At the DFT (PBE) level, Zr2CN [C2/m] shows a ρ_calc of 6.858 g cm⁻³ and an average nearest-neighbor distance of 2.324 Å. According to r2SCAN meta-GGA, GeHfO4 [P63mc, No. 186] has a ρ_calc of 3.474 g cm⁻³, an average nearest-neighbor distance of 1.766 Å, a unit cell dimension a of 5.974 Å, a unit-cell parameter c of 9.748 Å and a mean Hf-site bond distance (CN = 4) of 1.922 Å. At the DFT (PBEsol) level, ordered Al0.5Ga0.5P0.75As0.25 [Pm, No. 6] shows a ρ_calc of 3.584 g cm⁻³, an average nearest-neighbor distance of 2.374 Å, a unit cell dimension a of 6.399 Å, a cell parameter along the b axis of 3.888 Å, a unit-cell parameter c of 6.728 Å and a conventional unit-cell parameter β of 90.03 degrees. According to DFT (PBE), ordered SnZr0.5Hf0.5O3 [P4/mmm, No. 123] has a ρ_calc of 6.946 g cm⁻³, an average nearest-neighbor distance of 2.250 Å, a unit cell dimension a of 4.162 Å, a unit-cell parameter c of 8.325 Å and a mean Sn-site bond distance (CN = 12) of 2.943 Å. At the DFT (PBE) level, strontium titanium niobium oxide (Sr2TiNbO6) [P4/mmm, No. 123] shows a ρ_calc of 5.330 g cm⁻³, an average nearest-neighbor distance of 2.164 Å, a unit cell dimension a of 5.654 Å, a unit-cell parameter c of 4.014 Å and a mean Ti-site bond distance (CN = 6) of 1.997 Å. At the DFT (PBE) level, the Pd-Cu-Sn compound Pd3Cu3Sn2 [R-3m, No. 166] shows a ρ_calc of 9.982 g cm⁻³, an average nearest-neighbor distance of 2.683 Å, a unit cell dimension a of 4.418 Å, a unit-cell parameter c of 22.07 Å and an average first-shell bond length around the Pd site of 2.867 Å. According to DFT (PBE), gallium yttrium nitride (GaYN2) [P3m1, No. 156] has a ρ_calc of 5.116 g cm⁻³, an average nearest-neighbor distance of 2.044 Å, a unit cell dimension a of 3.561 Å, a unit-cell parameter c of 5.517 Å and a mean Y-site bond distance (CN = 4) of 2.216 Å. At the DFT (PBEsol) level, vacancy-ordered double perovskite Cs2HfI6 shows a ρ_calc of 5.239 g cm⁻³, an average nearest-neighbor distance of 3.103 Å, a unit cell dimension a of 11.52 Å and a mean Hf-site bond distance (CN = 6) of 2.826 Å. Experiment gives it a = 11.609 Å (diffraction). At the DFT (PBE) level, ordered Sn0.25Si0.75 [P-4m2, No. 115] shows a ρ_calc of 3.527 g cm⁻³, an average nearest-neighbor distance of 2.455 Å, a unit cell dimension a of 4.063 Å, a unit-cell parameter c of 5.790 Å and a mean Sn-site bond distance (CN = 4) of 2.581 Å. According to DFT (PBE), KMgLaTeO6 [F-43m] has a ρ_calc of 5.552 g cm⁻³, an average nearest-neighbor distance of 2.125 Å, a unit cell dimension a of 7.987 Å and a mean Te-site bond distance (CN = 6) of 1.935 Å. At the PBE+D3(BJ) level, titanium platinum sulfide (TiPt2S6) [P-3m1, No. 164] shows a ρ_calc of 6.486 g cm⁻³, an average nearest-neighbor distance of 2.401 Å, a unit cell dimension a of 3.514 Å, a unit-cell parameter c of 15.10 Å and a mean Pt-site bond distance (CN = 6) of 2.379 Å. At the DFT (PBEsol) level, RuGe [Pm-3m] (+2.4% uniaxial strain along [001]) shows a ρ_calc of 10.56 g cm⁻³, an average nearest-neighbor distance of 2.609 Å, a minimum first-shell coordination distance d_min of Ge of 2.609 Å, a longest Ge–X distance (X = first-shell neighbor) of 2.609 Å and a strain averaged over the two transverse directions of -0.548 %. According to DFT (PBE), ordered In0.5Ga0.5Sb [Pmc21, No. 26] has a ρ_calc of 5.358 g cm⁻³, an average nearest-neighbor distance of 2.737 Å, a unit cell dimension a of 4.525 Å, a cell parameter along the b axis of 7.855 Å, a unit-cell parameter c of 7.464 Å and a mean Sb-site bond distance (CN = 4) of 2.784 Å. At the DFT (PBEsol) level, AuGaSTe [Aem2, No. 39] shows a ρ_calc of 7.006 g cm⁻³, an average nearest-neighbor distance of 2.448 Å, a unit cell dimension a of 8.262 Å, a cell parameter along the b axis of 8.253 Å, a unit-cell parameter c of 11.86 Å and a mean Au-site bond distance (CN = 4) of 2.608 Å. At the DFT (PBEsol) level, RuCoGeSi [P4mm, No. 99] shows a ρ_calc of 8.986 g cm⁻³, an average nearest-neighbor distance of 2.463 Å, a unit cell dimension a of 2.917 Å, a unit-cell parameter c of 5.664 Å and a mean Co-site bond distance (CN = 13) of 2.618 Å. According to rev-vdW-DF2, tantalum molybdenum selenide (TaMoSe4) [P-6m2, No. 187] has a ρ_calc of 7.696 g cm⁻³, an average nearest-neighbor distance of 2.573 Å, a unit cell dimension a of 3.378 Å, a unit-cell parameter c of 12.94 Å and a mean Se-site bond distance (CN = 3) of 2.573 Å. According to PBE+D3(BJ), TiSSe [P3m1, No. 156] has a ρ_calc of 4.561 g cm⁻³, an average nearest-neighbor distance of 2.451 Å, a unit cell dimension a of 3.418 Å, a unit-cell parameter c of 5.719 Å and a mean Ti-site bond distance (CN = 6) of 2.477 Å. According to DFT (PBEsol), YHg [Pm-3m] has a ρ_calc of 9.753 g cm⁻³, an average nearest-neighbor distance of 3.175 Å, a unit cell dimension a of 3.667 Å and a mean Hg-site bond distance (CN = 8) of 3.175 Å. Experimentally, it has a = 3.68 Å (diffraction). According to DFT (PBEsol), HfZr6RuN8 [P2/m] has a ρ_calc of 8.498 g cm⁻³, an average nearest-neighbor distance of 2.219 Å, a unit cell dimension a of 5.513 Å, a cell parameter along the b axis of 3.214 Å, a unit-cell parameter c of 10.51 Å and a conventional unit-cell parameter β of 99.75 degrees. According to DFT (PBEsol), B2 W0.5Mo0.5 [Pm-3m, No. 221] (initially P4/mmm) has a ρ_calc of 15.00 g cm⁻³, an average nearest-neighbor distance of 2.720 Å, a unit cell dimension a of 3.141 Å and a closest interatomic contact involving tungsten of 2.720 Å. At the DFT (PBEsol) level, CdCrO4 [I41/amd] shows a ρ_calc of 4.885 g cm⁻³, an average nearest-neighbor distance of 1.750 Å, a unit cell dimension a of 6.978 Å, a unit-cell parameter c of 6.378 Å and a mean Cd-site bond distance (CN = 8) of 2.409 Å. In experiments on CdCrO4 (phase not stated), the density is 4.5 g/cm³. At the r2SCAN meta-GGA level, Hf4Zr2CS5 [Cm, No. 8] shows a ρ_calc of 8.784 g cm⁻³, an average nearest-neighbor distance of 2.444 Å, a unit cell dimension a of 19.20 Å, a cell parameter along the b axis of 3.483 Å, a unit-cell parameter c of 6.344 Å and a conventional unit-cell parameter β of 107.7 degrees. At the DFT (PBEsol) level, iridium cobalt silicide (Ir2Co3Si10) [R-3m, No. 166] shows a ρ_calc of 6.879 g cm⁻³, an average nearest-neighbor distance of 2.322 Å, a unit cell dimension a of 3.808 Å, a unit-cell parameter c of 48.57 Å and a mean Ir-site bond distance (CN = 8) of 2.452 Å. According to DFT (PBEsol), B2NSb [P3m1, No. 156] has a ρ_calc of 5.556 g cm⁻³, an average nearest-neighbor distance of 1.778 Å, a unit cell dimension a of 3.175 Å, a unit-cell parameter c of 5.387 Å and a mean Sb-site bond distance (CN = 4) of 2.179 Å. At the DFT (PBEsol) level, Ga2Al2N3P [Pm, No. 6] shows a ρ_calc of 4.273 g cm⁻³, an average nearest-neighbor distance of 1.966 Å, a unit cell dimension a of 5.417 Å, a cell parameter along the b axis of 3.314 Å, a unit-cell parameter c of 5.766 Å and a conventional unit-cell parameter β of 90.01 degrees. According to DFT (PBEsol), ordered SnS0.8Te0.2 [I4/m, No. 87] has a ρ_calc of 5.614 g cm⁻³, an average nearest-neighbor distance of 2.781 Å, a unit cell dimension a of 9.244 Å, a unit-cell parameter c of 5.880 Å and a mean Sn-site bond distance (CN = 6) of 2.933 Å. According to DFT (PBEsol), lanthanum copper vanadium sulfide (La2CuVS6) [Fm-3m, No. 225] has a ρ_calc of 5.032 g cm⁻³, an average nearest-neighbor distance of 2.483 Å, a unit cell dimension a of 9.172 Å and a mean V-site bond distance (CN = 6) of 2.292 Å. According to DFT (PBEsol), zirconium tantalum carbide (ZrTa3C4) [R-3m, No. 166] has a ρ_calc of 12.50 g cm⁻³, an average nearest-neighbor distance of 2.233 Å, a unit cell dimension a of 3.174 Å, a unit-cell parameter c of 31.16 Å and a mean Ta-site bond distance (CN = 6) of 2.227 Å. According to DFT (PBE), platinum cobalt nickel silicide (Pt2CoNiSi8) [R3m, No. 160] has a ρ_calc of 6.886 g cm⁻³, an average nearest-neighbor distance of 2.367 Å, a unit cell dimension a of 3.952 Å, a unit-cell parameter c of 39.18 Å and a mean Pt-site bond distance (CN = 8) of 2.490 Å. At the DFT (PBEsol) level, titanium hafnium carbide (Ti2HfC3) [I4/mmm, No. 139] shows a ρ_calc of 7.978 g cm⁻³, an average nearest-neighbor distance of 2.138 Å, a unit cell dimension a of 3.129 Å, a unit-cell parameter c of 13.19 Å and a mean Hf-site bond distance (CN = 6) of 2.227 Å. According to DFT (PBE), ordered Sn0.5Ge0.5 [P63/mmc, No. 194] (at p = 4.5 GPa) has a ρ_calc of 6.915 g cm⁻³, an average nearest-neighbor distance of 2.857 Å and a closest interatomic contact involving tin of 2.857 Å. According to DFT (PBE), the Cr-Cu-In-Al compound CrCuInAl [P4mm, No. 99] (remark: not the ground state) has a ρ_calc of 6.860 g cm⁻³, an average nearest-neighbor distance of 2.669 Å, a unit cell dimension a of 3.017 Å, a unit-cell parameter c of 6.845 Å and a mean Cr-site bond distance (CN = 13) of 2.845 Å.